compound, symmetry, observed, theory, ΔH_f [eV atom⁻¹]
ThSiO4, #141, formation enthalpy = -2118 kJ/mol (by oxide melt solution calorimetry), r2SCAN meta-GGA, -3.63
CaTbRuH6, F-43m, -, HSE06 hybrid DFT, -0.64
CaLaMgSbO6, #7, -, r2SCANh, -2.88
Ag2HgGeSe4, I-42m, -, r2SCAN+rVV10, -0.22
LaTaN3, #12, -, r2SCAN meta-GGA, -1.34
Zn2Sn2Sb3As, #5, -, r2SCAN+rVV10, -0.11
InSbSe4, #10, -, vdW-DF3-opt2, -0.23
NiSO4, Cmcm, "formation enthalpy = -213 kcal/mol (298 K, dissociation pressure)", r2SCAN+U, -1.52
Sc2BiTe, #57, -, r2SCAN meta-GGA, -1.11
MgZn4S5, #82, -, r2SCAN+rVV10, -1.10
SrBe13, #226, -, r2SCAN meta-GGA, -0.06
Li2Mn2Si2O7, Ama2, -, r2SCAN+U+rVV10, -2.55